DFT results

WGeSi (space group P4/nmm) / DFT (PBEsol) / second-order elastic constant C33: 441.8 GPa / second-order elastic constant C44: 180.6 GPa
monoclinic ZnMg2O3 (space group P2/m, monoclinic), indium-for-zinc substitution (In_Zn), 12.5% In substitution / PBEsol+D3 / theoretical maximum gap around the Fermi energy: 2.370 eV / theoretical energy separation between the highest filled and lowest empty states: 0.000 eV
orthorhombic ZrHfSi2O8 (space group Imm2, orthorhombic) / DFT (PBEsol) / E_form: -3.03 eV per atom
aluminum monophosphide (AlP), nanosheet / DFT-LDA / E_vac − E_VBM: 5.46 eV
monoclinic BiSbS3 (space group P2_1/m, monoclinic), nanosheet, 1 layer thick / HSE06@PBE / E_vac − E_VBM: 6.27 eV
fergusonite yttrium orthoniobate (space group C2/c, monoclinic) / MACE-MPA-0 (machine-learned potential) / volume: 12.9 Å^3/atom [measured: volume = 12.36 Å³/atom (diffraction)]
FeSbS (space group P21/c) / PET-OMat-S (machine-learned potential) / E_form: -0.37 eV per atom
Mo4SSe7 (space group P3m1), As substituting for Se (site 3 of 7), 1 in 21 / DFT-LDA (remark: doubtful: it includes the strain energy of another functional's geometry) / energy of substitution: 1.42 eV